Simulation summary

Crystal & Symmetry & System & Functional & Result & experiment \\
\hline
C3 Nb2 Ta2 & #160 & - & DFT (PBEsol) & lattice constant a 3.110 Å; unit-cell parameter c 30.52 Å; density 11.38 g/cc; mean NN distance 2.184 Å; closest atom–atom distance 2.137 Å & - \\
Bi1 C3 In1 N6 & #161 & Sn incorporated on the Bi sublattice (Sn$_{\mathrm{Bi}}$), sublattice concentration 1/4 & DFT (PBEsol) & lattice constant a 6.346 Å; unit-cell parameter c 29.23 Å; average distance from the dopant site to its 6 nearest neighbors 2.321 Å; change in cell volume per atom -2.061 % & - \\
Hg1 Na2 O2 & #139 & Zn incorporated on the Na sublattice (Zn$_{\mathrm{Na}}$), sublattice concentration 1/10 & DFT (PBE) & lattice constant a 3.418 Å; unit-cell parameter c 13.57 Å; average distance from the dopant site to its 5 nearest neighbors 2.171 Å; change in cell volume per atom -2.401 % & - \\
Al2 Ga2 P1 Sb3 & #6 & Sn incorporated on the Sb sublattice (Sn$_{\mathrm{Sb}}$) (site 3 of 3), dopant: Sn, 8.33% & DFT (PBEsol) & lattice constant a 6.966 Å; lattice parameter b 4.166 Å; unit-cell parameter c 7.322 Å; average distance from the dopant site to its 4 nearest neighbors 2.628 Å; change in cell volume per atom -0.251 % & - \\
YInGa2O6 & R3 & - & DFT (PBE) & lattice constant a 5.406 Å; unit-cell parameter c 14.24 Å & - \\
InGaSe2 & P3m1 & - & PBE+D3(BJ) & lattice constant a 3.894 Å; unit-cell parameter c 16.26 Å; density 5.327 g/cc; mean NN distance 2.570 Å; avg. interlayer spacing 8.129 Å & - \\
Mo2 Nb1 S8 W1 & #1 & Bi incorporated on the S sublattice (Bi$_{\mathrm{S}}$) (site 6 of 8), sublattice concentration 1/16 & PBE+D3(BJ) & lattice constant a 3.185 Å; lattice parameter b 5.490 Å; unit-cell parameter c 12.89 Å; average distance from the dopant site to its 3 nearest neighbors 2.938 Å; change in cell volume per atom 3.707 % & - \\
HfTiGa4 & I-4m2 & Hg substituting for Ga (next to 6 Ga, 2 Hf and 4 Ti), 1 in 16 & DFT (PBEsol) & lattice constant a 3.980 Å; unit-cell parameter c 24.66 Å; average distance from the dopant site to its 12 nearest neighbors 2.857 Å; change in cell volume per atom 1.491 % & - \\
Mo1 N2 Zr1 & #174 & Pb incorporated on the Zr sublattice (Pb$_{\mathrm{Zr}}$) (3-fold site), dopant: Pb, 16.7% & r2SCAN meta-GGA & lattice constant a 5.339 Å; unit-cell parameter c 5.797 Å; average distance from the dopant site to its 3 nearest neighbors 2.421 Å; change in cell volume per atom 2.262 % & - \\
rhombohedral antimony triiodide & - & Si incorporated on the Sb sublattice (Si$_{\mathrm{Sb}}$), -0.5% biaxial strain in the (0001) plane, 1/8 doping & PBE+D3(BJ) & lattice constant a 7.356 Å; unit-cell parameter c 20.41 Å; average distance from the dopant site to its 6 nearest neighbors 2.805 Å; change in cell volume per atom -0.780 % & - \\
Ca1 Li1 Mg2 & #123 & - & DFT (PBE) & lattice constant a 3.614 Å; unit-cell parameter c 7.909 Å; density 1.537 g/cc; mean NN distance 3.131 Å; closest atom–atom distance 3.018 Å & - \\
In2 Mg5 & #12 & - & DFT (PBE) & lattice constant a 15.90 Å; lattice parameter b 6.233 Å; unit-cell parameter c 7.429 Å; β angle of the conventional unit cell 117.1 deg & - \\
titanium dioxide-II & #60 & - & DFT (PBEsol) & lattice constant a 4.539 Å; lattice parameter b 5.498 Å; unit-cell parameter c 4.882 Å; density 4.354 g/cc; mean NN distance 1.869 Å; closest atom–atom distance 1.869 Å & a = 4.531, b = 5.501, c = 4.906 Å (powder, on the paper's own axes), density = 4350 kg/m³ (α-PbO2 type, theoretical density from unit cell) \\
α-Ga2O3 & R-3c & Pb substituting for Ga, 1 in 16 & DFT (PBE) & lattice constant a 5.128 Å; unit-cell parameter c 13.76 Å; average distance from the dopant site to its 6 nearest neighbors 2.284 Å; change in cell volume per atom 3.712 % & - \\
In1 Sb1 Se1 Te2 & #160 & - & rev-vdW-DF2 & lattice constant a 4.222 Å; unit-cell parameter c 29.29 Å & - \\
Mg2CdZnTe4 & P3m1 & Sb substituting for Cd, 1 in 4 & DFT (PBEsol) & lattice constant a 4.501 Å; unit-cell parameter c 14.92 Å; average distance from the dopant site to its 4 nearest neighbors 3.015 Å; change in cell volume per atom 1.564 % & - \\
1T-platinum ditelluride & - & Br incorporated on the Te sublattice (Br$_{\mathrm{Te}}$), sublattice concentration 1/18 & r2SCAN meta-GGA & lattice constant a 4.035 Å; unit-cell parameter c 5.559 Å; average distance from the dopant site to its 3 nearest neighbors 2.864 Å; change in cell volume per atom 0.306 % & - \\
Ge3Si3N8 & P-6 & B substituting for Ge, 1 in 6 & DFT (PBE) & lattice constant a 7.832 Å; unit-cell parameter c 2.983 Å; average distance from the dopant site to its 4 nearest neighbors 1.617 Å; change in cell volume per atom -3.887 % & - \\
AgCu5Sn2 & Pmm2 & Ga substituting for Sn (site 1 of 2), 12.5% Ga & DFT (PBE) & lattice constant a 4.378 Å; lattice parameter b 5.750 Å; unit-cell parameter c 4.855 Å; average distance from the dopant site to its 12 nearest neighbors 2.757 Å; change in cell volume per atom -1.471 % & - \\
ordered Ge$_{0.75}$Si$_{0.25}$ & #166 & - & DFT (PBE) & lattice constant a 4.024 Å; unit-cell parameter c 39.32 Å & - \\
Hf4ZrC5 & R-3m & W substituting for Hf (site 1 of 2), 8.33% W & DFT (PBE) & lattice constant a 3.278 Å; unit-cell parameter c 40.15 Å; average distance from the dopant site to its 6 nearest neighbors 2.245 Å; change in cell volume per atom -1.512 % & - \\
Cu1 O2 Sn1 & #129 & - & DFT (PBEsol) & lattice constant a 3.800 Å; unit-cell parameter c 8.768 Å & - \\
Al2 As3 In2 Sb1 & #160 & Pb incorporated on the Al sublattice (Pb$_{\mathrm{Al}}$) (next to 1 As and 3 Sb), sublattice concentration 1/8 & DFT (PBEsol) & lattice constant a 4.281 Å; unit-cell parameter c 41.99 Å; average distance from the dopant site to its 4 nearest neighbors 2.827 Å; change in cell volume per atom 2.371 % & - \\
Al12 Nb1 Ta2 W1 & #47 & - & DFT (PBEsol) & lattice constant a 3.832 Å; lattice parameter b 7.611 Å; unit-cell parameter c 8.451 Å & - \\